Calculated properties

Within r2SCAN, CuBi2MnO6 (C2/m) (remark: not the ground state) is found to have a net magnetic moment μ of 0.40 Bohr magnetons per atom. PdTe2 (P-3m1, trigonal) (-2% [11-20] uniaxial strain) was studied in SevenNet-l3i5 (machine-learned potential), where its atomic volume equals 25.2 A^3/atom. Measurements on unstrained PdTe2 (P-3m1) find a volume of 23.90 Å³/atom (113 K, diffraction). KSnBr3 (R3c, rhombohedral) was studied in r2SCAN, where its CBM effective mass equals 0.60 m_e. Within r2SCAN+D3(BJ), Cd6TeS5 (Cm) is found to have a calculated Eg of 1.09 eV. CsHS (P2_1/m, monoclinic) was studied in MACE-MPA-0 (machine-learned potential), where its atomic volume equals 31.1 A^3/atom. Ti3Ag4 (I4/mmm, tetragonal) was studied in r2SCAN+rVV10, where its D(E) averaged from about 0.2 eV below to about 0.2 eV above EF equals 0.449 states/eV per atom, its spin polarization around the Fermi energy equals -1.04 % and its largest atomic spin magnetic moment equals 0.740 μB. Within r2SCAN, La2CoSn (R3m) (+1.6% biaxial strain in the (11-20) plane) is found to have an atomic volume of 26.0 A^3/atom. Li2In2Se3Te (C2, monoclinic) (at the lattice parameters of Li2Ga2Se3Te) was studied in r2SCAN, where its lowest zone-centre optic mode frequency (negative when imaginary) equals 50.54 cm-1, its average high-frequency dielectric constant equals 5.888 and its isotropically averaged refractive index n(λ → ∞) equals 2.427. Hf2S (P6_3/mmc, hexagonal) (-1.2% [11-20] uniaxial strain) was studied in HSE06, where its calculated Eg equals 0.00 eV. Rb2ZnH4 (I4/mmm, tetragonal) was studied in AM05, where its calculated Eg equals 1.55 eV. Within PBEsol, Sc9Hf2Zr (Immm, orthorhombic) (-1.5% [010] uniaxial strain) is found to have an atomic volume of 22.6 A^3/atom. Within LDA, Cd2SiGeN4 (I-4, tetragonal) is found to have a formation enthalpy of -0.75 eV atom⁻¹. Within HSE06, ZrTi2CuIn2 (I4/mmm, tetragonal) is found to have a formation enthalpy of -0.17 eV atom⁻¹. Within r2SCAN, PbCd5Se6 (R3) is found to have a formation enthalpy of -0.69 eV atom⁻¹. TiPdGe (P-62m, hexagonal) was studied in PBEsol, where its formation enthalpy equals -0.75 eV atom⁻¹. Within LDA, WRu2Si (P4/mmm, tetragonal) is found to have a D(E) averaged from about 0.2 eV below to about 0.2 eV above EF of 0.582 states/eV per atom and a Fermi-surface average of vF of 5.236 10⁵ m/s. Sc2RhZn (P4/mmm, tetragonal) was studied in r2SCAN (remark: doubtful), where its Fermi-surface average of vF equals 3.936 10⁵ m/s, its Drude plasma energy ħω_p averaged over directions equals 4.946 eV and its intraband plasma energy for polarisation parallel to the basal plane equals 4.872 eV. CdZn3Te4 (P-4m2, tetragonal) was studied in PBEsol, where its lowest zone-centre optic mode frequency (negative when imaginary) equals 36.72 cm-1. MgNiO2 (Pmmm, orthorhombic) (uniaxially strained by -4.5% along [001], zero transverse strain) was studied in PBEsol+DMFT, where its largest lasting magnetic moment of any d shell in the paramagnetic regime equals 1.866 μB and its largest instantaneous d-shell moment m_inst equals 1.899 μB. Within HSE06, W5Au (Cmmm) is found to have a lowest zone-centre optic mode frequency (negative when imaginary) of 30.09 cm-1. Ni5Pd (R32, rhombohedral) was studied in r2SCAN, where its lowest zone-centre optic mode frequency (negative when imaginary) equals 58.10 cm-1. Within PBEsol, Ba4Ge3O10 (I4/mmm) (-1.5% uniaxial strain along [110]) (remark: without LO-TO splitting) is found to have a highest Γ-point phonon frequency of 579 cm-1. MgHg3O4 (Cmmm, orthorhombic) was studied in r2SCAN, where its atomic volume equals 13.4 A^3/atom. Pd2Si (Immm, orthorhombic) was studied in PET-OMat-S (machine-learned potential) (remark: without LO-TO splitting), where its highest Γ-point phonon frequency equals 308 cm-1. CsKNa2Te2 (P4mm, tetragonal) (+2.4% biaxial strain in (110), no Poisson relaxation) was studied in mBEEF, where its E_strained − E_unstrained equals 4.077 meV/atom and its half-trace of the in-plane stress tensor (compression negative) equals 0.759 GPa. Within PET-OMAD-S (machine-learned potential), alpha-Ti (P6_3/mmc, hexagonal) is found to have an atomic volume of 16.7 A^3/atom. As measured, it has a volume of 17.66 Å³/atom (diffraction). In3GaAl2P2As4 (P1) was studied in r2SCAN, where its average bond length from In to its 4 closest atoms equals 2.597 Å. Ba8Ge2AsP (I4/mmm, tetragonal) was studied in PBEsol, where its atomic volume equals 38.9 A^3/atom. Within HSE06, EuMgZnAl (F-43m, cubic) (P = 1.5 GPa) (remark: without LO-TO splitting) is found to have a highest Γ-point phonon frequency of 235 cm-1. Within r2SCAN, Ge3Si2C (Imm2, orthorhombic) is found to have an atomic volume of 17.6 A^3/atom. Ag3VTe4 (P-43m, cubic) was studied in PET-OMat-S (machine-learned potential), where its formation enthalpy equals -0.18 eV atom⁻¹. Within PET-OMAD-S (machine-learned potential), Ba2HfTiRh2P4 (C222, orthorhombic) is found to have a lowest zone-centre optic mode frequency (negative when imaginary) of 80.73 cm-1.